Simulation summary

- SnHfCd<sub>2</sub>O<sub>6</sub> in R3: HSE06@PBE computed lowest direct bandgap 3.200 eV
- NaAgO in I4/mmm, +2% uniaxial strain along [001]: HSE06@PBE computed lowest direct bandgap 2.502 eV
- aluminum niobate in P-4m2: r2SCAN+rVV10 computed lowest direct bandgap 2.650 eV
- selenium in P3<sub>1</sub>21: HSE06+D3(BJ) computed lowest direct bandgap 1.160 eV; vs experiment: smallest direct gap = 1.95 eV (at an unstated temperature)
- zinc germanium nitride in P2<sub>1</sub>/c, -1% uniaxial deformation along [100]: DFT (LDA) computed lowest direct bandgap 2.033 eV; vs experiment: unstrained ZnGeN2 (Pna21): band gap = 3.4 eV (photoluminescence)
- GaTe, sheet, +3% biaxial strain in its plane: HSE06@PBE computed lowest direct bandgap 2.009 eV
- HfSnSi2O8 in I-4m2: mBJ computed lowest direct bandgap 4.245 eV
- Hf<sub>2</sub>BiKO<sub>6</sub> in Amm2: DFT-PBE computed lowest direct bandgap 3.828 eV
- α-B in R-3m: DFT (LDA) computed lowest direct bandgap 1.927 eV; vs experiment: B (amorphous): smallest direct gap = 1.38 eV (film, from spectral dependence of imaginary permittivity, optical constants)
- calcium chloride in R-3m: DFT-r2SCAN computed lowest direct bandgap 6.200 eV; vs experiment: CaCl2 (Pnnm): band gap = 10.5 eV (single crystal, XPS and quantum yield)
- Zn2Ga3AlO8 in R-3m, -1.5% biaxial strain in the (0001) plane: HSE06@PBE computed lowest direct bandgap 4.876 eV
- GeSi<sub>2</sub>O<sub>6</sub> in C2, (001) biaxial strain, ε = -0.5%: HSE06@PBE computed lowest direct bandgap 6.693 eV
- Ca<sub>2</sub>Mg<sub>4</sub>AsBi<sub>3</sub> in Cm, +2.4% uniaxial deformation along [001]: DFT-PBE computed lowest direct bandgap 0.338 eV
- ordered Ga<sub>0.5</sub>Al<sub>0.5</sub>As<sub>0.5</sub>Sb<sub>0.5</sub> in R3m, under 1 GPa: DFT-PBE computed lowest direct bandgap 0.321 eV
- ZrSiC2 in R3m, on the lattice of TiSiC2: BLYP computed lowest direct bandgap 1.092 eV
- GaY<sub>2</sub>N<sub>3</sub> in Cm: DFT-PBE computed lowest direct bandgap 1.817 eV
- ordered Mg<sub>2</sub>Cd<sub>0.5</sub>Zn<sub>0.5</sub>As<sub>2</sub> in Pm: vdW-DF-cx computed lowest direct bandgap 0.510 eV
- Ba<sub>2</sub>Ge in Pnma: DFT-PBE (remark: doubtful: the gap is so narrow that the bands may be crossed or inverted) computed lowest direct bandgap 0.116 eV
- ScLuCaTe<sub>2</sub>Se<sub>2</sub> in P2/m: optB88-vdW computed lowest direct bandgap 0.595 eV
- ordered Ca<sub>0.5</sub>Sr<sub>0.5</sub>TiO<sub>3</sub> in Pmm2: HSE03 computed lowest direct bandgap 3.691 eV
- 3C-silicon carbide in F-43m, +1.2% [001]/[110] shear strain: GW (G0W0 from PBE) computed lowest direct bandgap 5.514 eV; vs experiment: unstrained SiC (3C, F-43m): smallest direct gap = 6.0 eV (298 K)
- chalcopyrite AgGaS2 in I-42d: HSE06@PBE computed lowest direct bandgap 2.168 eV; vs experiment: band gap = 2.75 eV (chalcopyrite)
- ordered Mo<sub>0.5</sub>W<sub>0.5</sub>SSe in P-6m2, (0001) biaxial strain, ε = +0.75%: GFN1-xTB (tight binding) computed lowest direct bandgap 1.310 eV; vs experiment: Mo0.5W0.5SSe (alloy, P63/mmc): optical gap = 1.74 eV (nanostructure, UV-Vis absorbance)
- cubic zinc selenide: PBEsol+D3(BJ) computed lowest direct bandgap 1.548 eV; vs experiment: band gap = 2.7 eV (bulk)
- Zn<sub>2</sub>CdSSe<sub>2</sub> in Cm, +1% uniaxial deformation along [100]: DFT-PBE computed lowest direct bandgap 0.930 eV
- ordered Ba<sub>0.5</sub>Sr<sub>0.5</sub>HfO<sub>3</sub> in P4/mmm, (001) biaxial strain, ε<sub>∥</sub> = +1.6%, ε<sub>⊥</sub> = 0: HSE06@PBE computed lowest direct bandgap 5.570 eV
- bromine trifluoride in Cmc2<sub>1</sub>, +3% [001] uniaxial strain, lateral dimensions fixed: PBEsol+D3 computed lowest direct bandgap 2.409 eV
- CaZn3O4 in Amm2, -2% biaxial strain in the (010) plane: HSE06@PBE computed lowest direct bandgap 3.052 eV
- zinc blende gallium phosphide: WC computed lowest direct bandgap 1.464 eV; vs experiment: smallest direct gap = 2.78 eV (zincblende, 300 K)
- ordered Sc<sub>0.5</sub>Al<sub>0.5</sub>N in C2/m: vdW-DF-cx computed lowest direct bandgap 1.179 eV
- Al<sub>3</sub>As<sub>2</sub>Sb in I-4m2, in the Ga<sub>3</sub>As<sub>2</sub>Sb lattice: r2SCAN+D3(BJ) computed lowest direct bandgap 1.653 eV
- rock-salt NaBr in Fm-3m: RPBE computed lowest direct bandgap 4.137 eV; vs experiment: band gap = 7.5 eV (NaCl structure)